RbTlF4 (#164) was studied in HSE06, where its theoretical VBM–CBM gap equals 4.46 eV.
CaMgNi3Si (#160) was studied in PBE, where its density equals 5.09 g/cm³, its energy above the convex hull of competing phases equals 29 meV atom⁻¹, its cohesive energy per atom equals 4.12 eV atom⁻¹ and its N(EF) equals 0.44 per eV per atom.
Within PBEsol, Ba2VO3F3 (#8) is found to have a heat of formation of -3.25 eV atom⁻¹.
Within r²SCAN, Ba3Si4B4O17 (#2) is found to have a heat of formation of -3.02 eV atom⁻¹.
Within r²SCAN, Li4SnS3 (Pmmn) is found to have a cell volume per atom of 18.4 Å³ per atom.
calomel (HgCl) (start: r²SCAN) was studied in G0W0@r²SCAN, where its lowest direct Eg^QP (G0W0 from r2SCAN) equals 4.52 eV and its minimum direct gap minus fundamental gap from G0W0 on top of r2SCAN equals 0.54 eV.
As measured, GaS (P63/mmc) has a volume of 21.57 Å³/atom (diffraction). Within r²SCAN+D4, beta-GaS is found to have a cell volume per atom of 21.6 Å³ per atom.
Cs3PO3S (#62) was studied in r²SCAN, where its magnetic moment equals 0.00 μB per atom.
Within PBEsol, Mg2Ni4GeO8 (I4/mmm) is found to have a magnetic moment of 0.00 μB per atom.
MgTi2CrPd2 (#123) was studied in r²SCAN, where its cell volume per atom equals 15.3 Å³ per atom.
Within r²SCAN+rVV10, As2SeS2 (#9) is found to have a density of 3.68 g/cm³, an energy above the convex hull of competing phases of 46 meV atom⁻¹ and a cohesive energy per atom of 3.12 eV atom⁻¹.
Within HSE06, CsPaO3 (#221) is found to have a theoretical VBM–CBM gap of 4.80 eV.
Within DD-r²SCANH, kononovite (NaMg(SO4)F) is found to have a DD-r2SCANH minimum direct gap minus fundamental gap of 0.00 eV.
FeRuCl6 (#149) was studied in r²SCAN+U, where its density equals 3.15 g/cm³ and its energy above the convex hull of competing phases equals -2 meV atom⁻¹.
Within r²SCAN+rVV10, AgCuI2 (#122) is found to have an incompressibility of 39 GPa.
In the lab, HoMo6S8 (R-3) shows a volume of 17.87 Å³/atom (diffraction). Chevrel phase HoMo6S8 was studied in r²SCAN, where its cell volume per atom equals 18.1 Å³ per atom.
Fe6Rh2N (#65) was studied in r²SCAN, where its energy by which FM order is favored over the best competing order equals 26 meV per magnetic atom.
NaBeBO3 (#2) was studied in HSE06, where its theoretical VBM–CBM gap equals 6.64 eV.
GdPaO4 (#141) was studied in r²SCAN, where its density equals 9.52 g/cm³ and its cohesive energy per atom equals 7.59 eV atom⁻¹.
GdBO3 (P21) was studied in a learned potential, harmonic, on a structure that the potential relaxed and DFT didn't, where its lowest Γ-point optical phonon frequency from a machine-learned potential (negative if imaginary) equals 78 cm⁻¹, its highest Γ-point phonon frequency without LO-TO splitting (machine-learning potential) equals 1322 cm⁻¹, its lowest vibrational wavenumber among modes that double the unit cell (machine-learned force field, negative when imaginary) equals -37 cm⁻¹, its MLIP minimum phonon frequency ω_min (negative if imaginary, otherwise 0) equals -37 cm⁻¹ and its maximum phonon frequency (machine-learning potential) equals 1375 cm⁻¹.
LuPb3 (#139) was studied in r²SCAN, where its cell volume per atom equals 28.2 Å³ per atom.
Within r²SCAN, Ge3N4 (P-3m1) is found to have a cell volume per atom of 11.2 Å³ per atom.
Li2Fe3Ni9Si4P3 (#174) was studied in r²SCAN, where its density equals 6.09 g/cm³, its cohesive energy per atom equals 4.70 eV atom⁻¹ and its N(EF) equals 0.433 per eV per atom.
Within r²SCAN, LiAuF6 (R-3c) is found to have a magnetic moment of 0.00 μB per atom.
ThCoSi2 (#63) was studied in r²SCAN, where its G-modulus equals 80 GPa and its E-modulus equals 203 GPa.
Within r²SCAN+D4, (N2O4)(Cl2) (#14) is found to have a density of 1.89 g/cm³ and an energy above the convex hull of competing phases of 22 meV atom⁻¹.
PbMnTeO6 (#149) was studied in PBE, where its magnetic moment equals 0.00 μB per atom.
Within r²SCAN, Li2MnSe2Cl (#164) is found to have a density of 3.95 g/cm³, an energy above the convex hull of competing phases of 14 meV atom⁻¹, a cohesive energy per atom of 3.48 eV atom⁻¹ and a N(EF) of 0.20 per eV per atom.
Within PBE, Sr6NiGaSn (Immm) is found to have a magnetic moment of 0.00 μB per atom.
LiSr2AlGe2 (#187) was studied in r²SCAN, where its cell volume per atom equals 25.4 Å³ per atom.
Within r²SCAN+D4, NSe2Br3 (P21/m) is found to have a cell volume per atom of 28.2 Å³ per atom.
Within r²SCAN, SmMoO4Cl (#12) (remark: 4f moments left out) is found to have a magnetic moment of 0.00 μB per atom.